Simulation summary

formula  symmetry  theory  volume [A^3/atom]  observed
hcp Zn  P63/mmc  MACE-MPA-0 (machine-learned potential)  15.2  volume 15.21 Å³/atom (diffraction)
HgZnTe2  P-4m2  revPBE+D3(BJ)  31.2  -
cubic CsNbO3  -  LDA  13.5  CsNbO3 (P21/c): volume 18.67 Å³/atom (diffraction)
NbW3Se7S  Pm, no. 6  rev-vdW-DF2  20.8  -
Ga4AlPAs4  I-4m2, no. 119  PBE+D3  23.1  -
LiPd2Sb  Fm-3m, no. 225  PBE  16.1  -
alpha-quartz GeO2  P3221  MACE-MPA-0 (machine-learned potential)  14.4  volume 13.54 Å³/atom (298 K, diffraction)
Sn2SiGeO8  P1  PBE+D3  17.9  -
rutile OsO2  -  r2SCAN  10.7  volume 10.75 Å³/atom (diffraction)
ordered In0.5Ga0.5As  P3m1, no. 156  r2SCAN  25.6  -
Co3NiB2  Fmm2, no. 42  PET-OMat-S (machine-learned potential)  8.7  -
ordered Al0.75In0.25N  Pmmm, no. 47  PBE  9.8  -
MoWV2O8  P1  r2SCAN  10.4  -
Ag3AsO4  P-43n, no. 218  SevenNet-0 (machine-learned potential)  15.2  volume 14.31 Å³/atom (diffraction)
alpha-Ga  -  PET-OMat-S (machine-learned potential)  20.3  volume 19.47 Å³/atom (diffraction)
HfSiO4  Pmn2_1, no. 31  PBEsol  10.1  HfSiO4 (I41/amd): volume 10.73 Å³/atom (diffraction)